PBEsol+D3(BJ) run on BiSbSe₂Te, isolated sheet, two layers, parallel, Se over Bi finished: electron affinity = 4.58 eV
DFT-PBEsol run on Heusler LiAg₂Sn [#225] finished: volume = 17.5 Å³/atom; vs observed: volume = 17.90 Å³/atom (293 K, diffraction)
PET-OMat-S (machine-learned potential) run on Ag₂Cu₂NiPdSn₂ [#6], 3 + 3 superlattice finished: volume = 16.1 Å³/atom
DFT-PBEsol run on CoNiSi₂Ge₂ [#99], 1 + 1 superlattice finished: formation energy = -0.38 eV/atom